Calculated properties

monoclinic calcium arsenide (CaAs2) in P21/m / r2SCAN meta-GGA / volume 23 Å³/atom
tetragonal YZnAsO in P4/nmm / MACE-MPA-0 (machine-learned potential) / volume 17 Å³/atom
orthorhombic LuScS2Br2 in Pmm2 / SCAN+rVV10 / volume 27 Å³/atom
orthorhombic scandium nickel silicide (Sc2Ni2Si) in Immm, -0.75% biaxial strain in the (001) plane / DFT-LDA / volume 14 Å³/atom
tetragonal BeGeN2 in I-42d, +0.8% biaxial strain in the (001) plane / PET-OMat-S (machine-learned potential) / volume 10 Å³/atom
PtAu3 in C2/m, -1.2% biaxial strain in the (001) plane / DFT (PBEsol) / volume 16 Å³/atom
GaNbO4 in P2/c / vdW-DF2 / volume 11 Å³/atom [lab value: GaNbO4 (C2): volume 12.59 Å³/atom (diffraction)]
cubic chromium iron cobalt silicide (CrFeCoSi) in F-43m / BEEF-vdW / volume 11 Å³/atom
LaPtCuGa in R3m / SG4 / volume 20 Å³/atom
monoclinic Sb2OSSe in C2/m / rVV10 / volume 24 Å³/atom
hexagonal ScTiAl6 intermetallic in P-6m2 / optB86b-vdW / volume 16 Å³/atom
tetragonal AlMoPt6 intermetallic in P4/mmm / SOGGA / volume 15 Å³/atom
LiMgP in R-3m / PET-OMAD-S (machine-learned potential) / volume 18 Å³/atom
In3B3As2Sb4 in P3m1 / SevenNet-l3i5 (machine-learned potential) / volume 23 Å³/atom
triclinic ZnTlAlSe3Te in P1, -1% biaxial strain in the (001) plane / B3LYP / volume 29 Å³/atom
trigonal Sc2HfRu2 intermetallic in P-3m1 / r2SCAN meta-GGA / volume 19 Å³/atom
tetragonal KLi2SbS4 in I-42m / r2SCAN meta-GGA / volume 24 Å³/atom
trigonal Al2NP in P3m1, -0.5% biaxial strain in the (0001) plane / DFT (PBEsol) / volume 15 Å³/atom
trigonal NiAuAgIn2 intermetallic in P3m1 / DFT-LDA / volume 18 Å³/atom
rhombohedral Ga5As4Sb in R3m / DFT (PBEsol) / volume 24 Å³/atom
tetragonal potassium cobalt oxide (KCoO2) in P4/nmm / DFT (PBEsol) (remark: not the ground state) / volume 14 Å³/atom [lab value: volume 14.36 Å³/atom (diffraction)]
orthorhombic Y2PtAu intermetallic in Amm2 / r²SCAN+SOC / volume 23 Å³/atom
rhombohedral cadmium mercury selenide (Cd4HgSe5) in R3m, at 4 GPa / Stillinger-Weber (force field) / volume 26 Å³/atom
sphalerite-type CdTe, -1.6% uniaxial strain along [110] / DFT-LDA / volume 33 Å³/atom [lab value: unstrained CdTe (F-43m): volume 34.01 Å³/atom (diffraction)]
Sc3N2 in P-3m1 / r2SCAN meta-GGA / volume 14 Å³/atom
trigonal cadmium mercury sulfide (CdHgS2) in P3m1, 1 + 1 superlattice / PET-OMAD-S+D3(BJ) (machine-learned potential) / volume 24 Å³/atom
tetragonal Hf5Cu intermetallic in P4/mmm / MACE-MPA-0 (machine-learned potential) / volume 21 Å³/atom
tetragonal beryllium cadmium sulfide (BeCd4S5) in I-4, at 1 GPa / MACE-MPA-0 (machine-learned potential) / volume 23 Å³/atom
tetragonal Ca4BiTe2I in I4/mmm / HSE06 hybrid DFT / volume 34 Å³/atom
cubic cadmium hafnium nitride (CdHf3N4) in Pm-3m / mBEEF / volume 12 Å³/atom
monoclinic LiHSe in Cc, +0.8% uniaxial strain along [001] / optB88-vdW / volume 18 Å³/atom
tetragonal Ba4H4IBr3 in I4mm / SCAN+rVV10 / volume 26 Å³/atom